Task: estimate the PET-OMat-S (machine-learned potential) result for alpha-Zr [P63/mmc] (remark: without LO-TO splitting).
Answer: highest phonon wavenumber at q = 0 (without LO–TO splitting) 137 cm^-1

Task: estimate the LDA result for ordered TiS1.5Se0.5 [No. 8].
Answer: volume 18 Å³/atom

Q: What does r2SCAN+D3(BJ) give for AlB3N4 [No. 44] (at 3 GPa)?
A: The distance from B to its farthest first-shell neighbor is 1.507 Å and the volume strain εV is -6.824 %.

Q: What does PBEsol give for InAlAsSb [No. 156] (+1% uniaxial strain along [11-20])?
A: The length of lattice vector a is 4.293 Å, the unit cell dimension c is 7.125 Å, the volumetric mass density is 4.909 g/cm^3, the mean NN distance is 2.610 Å, the shortest Al nearest-neighbour distance is 2.565 Å and the distance from Al to its farthest first-shell neighbor is 2.668 Å.

As measured, WS2 (P63/mmc) has a highest zone-centre phonon of 438 cm⁻¹ (at 300 K, by infrared reflectance, on a pressed pellet).
Task: estimate the optB88-vdW result for 2H-WS2 [No. 194] (+3% biaxial strain in the (0001) plane, other dimensions held) (remark: without LO-TO splitting).
Answer: highest phonon wavenumber at q = 0 (without LO–TO splitting) 407 cm^-1

Q: What does WC give for Pt3Cu [No. 47]?
A: The mean density of states in a window of roughly ±0.2 eV centred on EF is 1.391 states/eV per atom and the average band velocity magnitude at EF is 2.650 10⁵ m/s.

Q: What does PBE+D3(BJ) give for WTiSe4 [No. 187]?
A: The E_f is -0.8 eV per atom.

Task: estimate the PET-OMat-S (machine-learned potential) result for K2NiO2 [I4/mmm] (-2% biaxial strain in the (001) plane) (remark: without LO-TO splitting).
Answer: highest phonon wavenumber at q = 0 (without LO–TO splitting) 768 cm^-1